Crystal; Symmetry; Case; Method; Result; experiment
LaCo2B2; I4/mmm; -3% biaxial strain in the (001) plane, other dimensions held; DFT (PBEsol); resistivity at 300 K 17 μΩ cm; unstrained LaCo2B2 (I4/mmm): resistivity = 70 μΩ cm (polycrystal, 300 K, DC four-probe)
LiNbTe2; P63/mmc; -; optB88-vdW; lowest optical phonon at the zone centre (negative if imaginary) 35.26 cm⁻¹; -